DFT results

r2SCAN gives KSr4B3O9 (space group Ama2) an electronic contribution to the dielectric constant of 2.93, a lattice contribution to the static dielectric constant of 7.29, a refractive index n of 1.71, a n_max − n_min of 0.036, an optical reflectivity at photon energies below Eg of 0.069 and a clamped-ion polarisability of 21.3 Å³ per formula unit.
HSE06 predicts that TiZr2NaF11 (space group C2/m) has an electronic contribution to the dielectric constant of 2.33, a refractive index n of 1.53, a n_max − n_min of 0.066, an optical reflectivity at photon energies below Eg of 0.043 and a clamped-ion polarisability of 16.2 Å³ per formula unit.
r2SCAN predicts that Ba3Si4P6 (space group P21/m) has an electronic contribution to the dielectric constant of 8.60, a refractive index n of 2.93, a n_max − n_min of 0.191, an optical reflectivity at photon energies below Eg of 0.241, a clamped-ion polarisability of 54.2 Å³ per formula unit and a frequency of the highest polar LO mode of 502 1/cm.
HSE06 gives CuDy2RbSe4 (space group Cmcm) an electronic contribution to the dielectric constant of 6.15, a refractive index n of 2.48, a n_max − n_min of 0.164, an optical reflectivity at photon energies below Eg of 0.181 and a clamped-ion polarisability of 31.0 Å³ per formula unit.
In experiments on BiB3O6 (C2), the electronic permittivity is 2.9 (monoclinic, single crystal, along b, 300 K, polarized IR reflectivity) and the refractive index is 1.7585 (single crystal, least principal value). r2SCAN predicts that alpha-BiB3O6 (space group C2) has an electronic contribution to the dielectric constant of 3.31, a lattice contribution to the static dielectric constant of 5.25, a refractive index n of 1.82, a n_max − n_min of 0.166, an optical reflectivity at photon energies below Eg of 0.084 and a clamped-ion polarisability of 11.8 Å³ per formula unit.
r2SCAN predicts that Sr2B2O5 (space group P-1) has an electronic contribution to the dielectric constant of 2.69, a lattice contribution to the static dielectric constant of 4.28, a refractive index n of 1.64, a n_max − n_min of 0.086, an optical reflectivity at photon energies below Eg of 0.059 and a clamped-ion polarisability of 10.8 Å³ per formula unit.
HSE06 predicts that FeZr2S4 (space group Cm) has an electronic contribution to the dielectric constant of 16.6, a refractive index n of 4.07, a n_max − n_min of 1.791, an optical reflectivity at photon energies below Eg of 0.367 and a clamped-ion polarisability of 27.9 Å³ per formula unit.
r2SCAN+U and HSE06 predicts that NiU3O10 (space group P-1) has an electronic contribution to the dielectric constant of 4.40, a lattice contribution to the static dielectric constant of 9.03, a refractive index n of 2.10, a n_max − n_min of 0.149, an optical reflectivity at photon energies below Eg of 0.125 and a clamped-ion polarisability of 25.6 Å³ per formula unit.